Within PBEsol, Cu2InAlO4 (P2/m) ((100)-plane biaxial strain: +1%, cell clamped out of plane) is found to have a computed lowest direct bandgap of 1.047 eV. CuNCO (Cmcm) (at 8 GPa) was studied in HSE06+D3, where its computed lowest direct bandgap equals 3.039 eV and its hole conductivity effective mass (directional harmonic mean) equals 1.031 m_e. Within optB88-vdW, BiO2 (C2/c) (-3% biaxial strain parallel to (100)) is found to have a computed lowest direct bandgap of 1.567 eV. Measurements on unstrained BiO2 (monoclinic, C2/c) find an optical gap of 2.0 eV (powder, UV-Vis diffuse reflectance). MnAlB (C2/m) (+1.2% biaxial strain parallel to (001)) was studied in HISS, where its computed lowest direct bandgap equals 1.296 eV, its strain-induced change in total energy equals 3.707 meV per atom and its direction-averaged in-plane stress σip (positive for tension) equals 4.871 GPa. Within LDA (VWN), montroydite (HgO) (Pnma) (uniaxial ε_[010] = -2.4%, ε⊥ = 0) is found to have a computed lowest direct bandgap of 1.415 eV. CdHg3MgTe5 (R3m) (pressure: 4.5 GPa) was studied in PBEsol, where its computed lowest direct bandgap equals 0.226 eV. Within AK13, Ga4Se3S (P63mc) (at 1.5 GPa) is found to have a computed lowest direct bandgap of 2.236 eV. TiGe2O6 (P-31m) (in the ZrGe2O6 lattice) was studied in RS-DDH, where its computed lowest direct bandgap equals 3.616 eV. Within HSE06@PBE, scheelite-type CaSeO4 (in the CaMoO4 lattice) is found to have a computed lowest direct bandgap of 5.553 eV. Within revPBE0, Lu2Pt2O7 (Fd-3m) is found to have a computed lowest direct bandgap of 4.558 eV and an optical transition energy (median) of 8.640 eV. Within HSE06+D3(BJ), ScBiSeTe2 (R-3m) is found to have a computed lowest direct bandgap of 1.176 eV. Within HSE06, MgCdSe2 (P-4m2) is found to have a computed lowest direct bandgap of 2.435 eV, a GH of 16.88 GPa, an E_VRH of 45.46 GPa, an elastic stiffness coefficient c11 of 77.64 GPa, an elastic stiffness coefficient c12 of 28.94 GPa and an elastic stiffness coefficient c13 of 42.78 GPa. C4H5NO3 (P2_12_12_1) was studied in r2SCANh, where its computed lowest direct bandgap equals 5.551 eV. Within optB88-vdW, Ag4CdHgSn2S4Se4 (P1) (pressure: 3 GPa) (remark: doubtful: the gap is so narrow that the bands may be crossed or inverted) is found to have a computed lowest direct bandgap of 0.062 eV. Within PBEsol, Li2Ge2S3 (C2/m) (in the Li2Ge2Se3 lattice) is found to have a computed lowest direct bandgap of 1.100 eV. Within HSE06, MnPdPtO6 (P-31c) (spins alternating (0001) planes) is found to have a computed lowest direct bandgap of 2.913 eV and a largest atomic spin magnetic moment of 3.071 μ_B. Within HSE06, BiGaSeO6 (P312) (remark: doubtful: two programs disagree under PBEsol) is found to have a computed lowest direct bandgap of 3.164 eV. Rb2SnClBr5 (I4mm) was studied in HSE06, where its computed lowest direct bandgap equals 2.693 eV and its optical transition energy (median) equals 9.284 eV. Within LAK, NaGaCr2O8 (C2/m) (+3.6% biaxial strain in the (100) plane) is found to have a computed lowest direct bandgap of 2.610 eV. In2Al2BP5 (Cm) (+2.4% biaxial strain parallel to (010)) was studied in GW (G0W0 from r2SCAN), where its computed lowest direct bandgap equals 1.603 eV. Ba6SSe3Te2 (C2/m) (-2.4% biaxial strain parallel to (100)) was studied in CAM-B3LYP, where its computed lowest direct bandgap equals 5.513 eV. K2SiAsP (Ima2) was studied in r2SCAN50, where its computed lowest direct bandgap equals 4.561 eV. β-MoSi2 (P6222) (+1.5% uniaxial strain along [0001]) was studied in LDA (remark: doubtful: the gap is so narrow that the bands may be crossed or inverted), where its computed lowest direct bandgap equals 0.584 eV. Within HSE06, ZnS (P6_3mc) (uniaxially strained by -1.2% along [11-20]) is found to have a computed lowest direct bandgap of 3.385 eV. Experimentally, unstrained ZnS (zincblende, F-43m) has a band gap of 3.66 eV (300 K, direct). Within HSE06, BaNiF6 (R-3m) ((0001)-plane biaxial strain: +4.5%, cell clamped out of plane) is found to have a computed lowest direct bandgap of 4.052 eV, a hole conductivity effective mass (directional harmonic mean) of 4.300 m_e, a strain-induced change in total energy of 12.66 meV per atom and a direction-averaged in-plane stress σip (positive for tension) of 3.167 GPa. Within GLLB-SC, orthorhombic BaSi2 (Pnma) is found to have a computed lowest direct bandgap of 1.804 eV. Experiment gives BaSi2 (Pnma) a smallest direct gap of 1.39 eV (film, 500 nm, 295 K, direct absorption edge from photocurrent spectrum). Within HSE06, GeSi5 (Fmm2) is found to have a computed lowest direct bandgap of 0.928 eV. Within HSE06, InAlPSb (P-4m2) is found to have a computed lowest direct bandgap of 0.811 eV. Within HSE06, Nb2Ir2GaBi (I-42d) is found to have a computed lowest direct bandgap of 1.103 eV, a GH of 75.07 GPa, an E_VRH of 198.4 GPa, an elastic stiffness coefficient c11 of 274.7 GPa, an elastic stiffness coefficient c12 of 143.4 GPa and an elastic stiffness coefficient c13 of 140.2 GPa. Within r2SCAN, SnGe4Se3Te2 (I4mm) (-2% biaxial strain parallel to (110)) is found to have a computed lowest direct bandgap of 0.357 eV. Within GW (G0W0 from r2SCAN), C3H6CrN2O6 (P2_1/m) is found to have a computed lowest direct bandgap of 4.005 eV. Within DD-r2SCANH, C7H5BrO2 (P21) is found to have a computed lowest direct bandgap of 4.304 eV.